First-principles data

vdW-DF-C09 predicts that Mg2CdZnSe3S (space group Cm) has a conduction-band effective mass of 0.15 mₑ.

PBEsol predicts that SrAuCuSi2 (space group I-4m2) (-0.8% uniaxial strain along [001]) has a D(E) averaged from about 0.2 eV below to about 0.2 eV above EF of 0.312 states/eV per atom, a strain energy Es of 0.428 meV per atom and a uniaxial stress (+ tensile, − compressive) of -0.985 GPa.

LDA predicts that InAl3P2SbAs (space group Amm2) has a bulk modulus B0 of 70 GPa.

PBEsol predicts that LaRhAsO (space group P4/nmm) has a D(E) averaged from about 0.2 eV below to about 0.2 eV above EF of 0.526 states/eV per atom, a Hill shear modulus of 48.27 GPa, a Young's modulus (Voigt–Reuss–Hill average) of 125.1 GPa, an elastic stiffness constant C11 of 193.6 GPa, an elastic stiffness constant C12 of 66.63 GPa and an elastic stiffness constant C13 of 76.00 GPa.

rVV10 gives TaMoSe2Te2 (space group P3m1) ((0001) plane strained biaxially by +0.8%) a wavenumber of the lowest-lying optical phonon at the Brillouin zone centre (negative if imaginary) of 18.51 cm⁻¹.

HSE06 gives BaCaIr2Ge6 (space group Amm2) (at 3 GPa) a calculated Eg of 0.00 eV.

PBEsol gives WTiSi2 (space group P4mm) an electrical resistivity at 300 K of 14.0 μΩ-cm.

PBEsol gives MgCuNi2C (space group P4/mmm) a D(E) averaged from about 0.2 eV below to about 0.2 eV above EF of 0.520 states/eV per atom, a Hill shear modulus of 73.74 GPa, a Young's modulus (Voigt–Reuss–Hill average) of 194.3 GPa, an elastic stiffness constant C11 of 357.1 GPa, an elastic stiffness constant C12 of 108.4 GPa and an elastic stiffness constant C13 of 89.05 GPa.

revTPSS predicts that LiMg2NTe (space group P4/mmm) has an E_f of -0.84 eV atom⁻¹.

PBEsol predicts that BaMgSe2 (space group P6_3/mmc) has a harmonic mean of the directional hole effective masses of 0.324 mₑ, a Hill shear modulus of 23.87 GPa, a Young's modulus (Voigt–Reuss–Hill average) of 61.61 GPa, an elastic stiffness constant C11 of 73.70 GPa and an elastic stiffness constant C12 of 36.38 GPa.

HSE06 gives SrLaNaSSe2 (space group Cmcm) a calculated Eg of 2.59 eV.

HISS predicts that Zr2GeC (space group R3m) (remark: without LO-TO splitting) has a highest phonon wavenumber at q = 0 (without LO–TO splitting) of 595 cm⁻¹.

r²SCAN gives NiAu8 (space group I4/mmm) a D(E) averaged from about 0.2 eV below to about 0.2 eV above EF of 0.360 states/eV per atom.

MACE-MPA-0 (machine-learned potential) predicts that Ag2CdGeSeTe3 (space group Cm) (-1% uniaxial deformation along [100]) (remark: without LO-TO splitting) has a highest phonon wavenumber at q = 0 (without LO–TO splitting) of 202 cm⁻¹.

rVV10 gives Te3SeO8 (space group Pm) a volume of 15.6 A^3/atom. When Te3SeO8 (P-1) is measured, the volume is 14.64 Å³/atom (diffraction).

PET-MAD-S 1.6 (machine-learned potential) predicts that scrutinyite (PbO2) has a wavenumber of the lowest-lying optical phonon at the Brillouin zone centre (negative if imaginary) of 84.15 cm⁻¹.

r²SCAN predicts that Sr2Cu3Sn (space group R-3m) has a D(E) averaged from about 0.2 eV below to about 0.2 eV above EF of 0.461 states/eV per atom, a direction-averaged Drude plasma frequency of 4.774 eV, an in-plane Drude plasma frequency of 4.293 eV, a Drude plasma frequency for light polarized along c of 5.615 eV, a (ρλ)_avg over directions of 14.77 10⁻¹⁶ Ω m² and a ρλ perpendicular to the c-axis of 17.49 10⁻¹⁶ Ω m².

r²SCAN gives CsRb2BiF6 (space group R3) ((0001) plane strained biaxially by +1%) a wavenumber of the lowest-lying optical phonon at the Brillouin zone centre (negative if imaginary) of 62.29 cm⁻¹, an average high-frequency dielectric constant of 2.175, an isotropically averaged refractive index n(λ → ∞) of 1.475 and an optical birefringence (extraordinary minus ordinary) of -0.017.

r²SCAN gives Mg2In (space group I4/mmm) a bulk resistivity × MFP, c direction of 9.845 10⁻¹⁶ Ω m².

MACE-MPA-0 (machine-learned potential) gives Hf3ZrAu4Al4 (space group Imm2) a volume of 18.3 A^3/atom.

PET-MAD-S 1.6 (machine-learned potential) predicts that ordered Sr0.5Ca0.5F2 (space group I4_1/amd) has a wavenumber of the lowest-lying optical phonon at the Brillouin zone centre (negative if imaginary) of 124.7 cm⁻¹.

HSE06 predicts that Mg2SnSiAs4 (space group I-4) has a wavenumber of the lowest-lying optical phonon at the Brillouin zone centre (negative if imaginary) of 75.18 cm⁻¹.

GW (G₀W₀@r2SCAN) gives BaSrTiSe4 (space group P2_1/m) a calculated Eg of 3.25 eV.

rVV10 predicts that W2Mo2S7Se (space group P3m1) ((0001) plane strained biaxially by +0.75%) has a calculated minimum direct band gap of 1.095 eV.

PBEsol gives CsLiSe (space group P4/nmm) a harmonic mean of the directional hole effective masses of 0.918 mₑ, a Hill shear modulus of 13.03 GPa, a Young's modulus (Voigt–Reuss–Hill average) of 32.26 GPa, an elastic stiffness constant C11 of 41.08 GPa and an elastic stiffness constant C12 of 10.06 GPa.

HSE06 predicts that NiCu7 (space group Fm-3m) has a calculated Eg of 0.00 eV.

r²SCAN predicts that Lu2O2Te (space group P-3m1) has a calculated Eg of 0.68 eV.

PBEsol+D3(BJ) gives ordered Ga0.25Al0.75Sb (space group Amm2) a volume of 28.3 A^3/atom.

r²SCAN gives Hf2VNbN4 (space group P3m1) a calculated Eg of 0.00 eV.

PBEsol gives RhPdZnGa (space group P4mm) (remark: doubtful) a Drude plasma frequency for light polarized along c of 4.651 eV.

PBEsol gives RaInO6I (space group P312) (with the lattice vectors of RaAlO6I) (remark: without LO-TO splitting) a highest phonon wavenumber at q = 0 (without LO–TO splitting) of 725 cm⁻¹.

PBEsol predicts that Cu3Au-type Ni3Mn (with the lattice vectors of Ni3Pd) has a total magnetic moment per atom of 1.20 μB/atom. As measured, unstrained Ni3Mn (Cu3Au type (L1_2), Pm-3m) has a saturation moment per atom of 1.02 μB.